Within PET-MAD-S 1.6 (machine-learned potential), Bi2O2Te [I4/mmm] is found to have a volume per atom of 20.3 Å3/atom.

IrNiCu2Al4 [Cmmm] was studied in SevenNet-0 (machine-learned potential), where its volume per atom equals 13.2 Å3/atom.

Within PET-OMat-S (machine-learned potential), ordered CdSe$_{0.75}$Te$_{0.25}$ [Pmm2] is found to have a volume per atom of 31.4 Å3/atom.

Zr2TiN3 [Immm] was studied in DFT (PBEsol), where its volume per atom equals 11.0 Å3/atom.

Within rigid-ion Morse (force field), O6 Sn1 Sr2 Ti1 [I4/m] (remark: doubtful) is found to have a volume per atom of 12.7 Å3/atom.

Within DFT (PBEsol), Hf1 N1 [P6$_{3}$/mmc] is found to have a volume per atom of 11.3 Å3/atom. Measurements on Hf1 N1 (Fm-3m) find a volume of 11.53 Å³/atom (diffraction).

ordered Ge$_{0.3}$Si$_{0.7}$ [Imm2] was studied in PET-OMAD-S (machine-learned potential), where its volume per atom equals 20.7 Å3/atom.

wurtzite ZnS [P6$_{3}$mc] was studied in Stillinger-Weber (force field), where its volume per atom equals 19.7 Å3/atom. Experimentally, it has a volume of 19.81 Å³/atom (diffraction).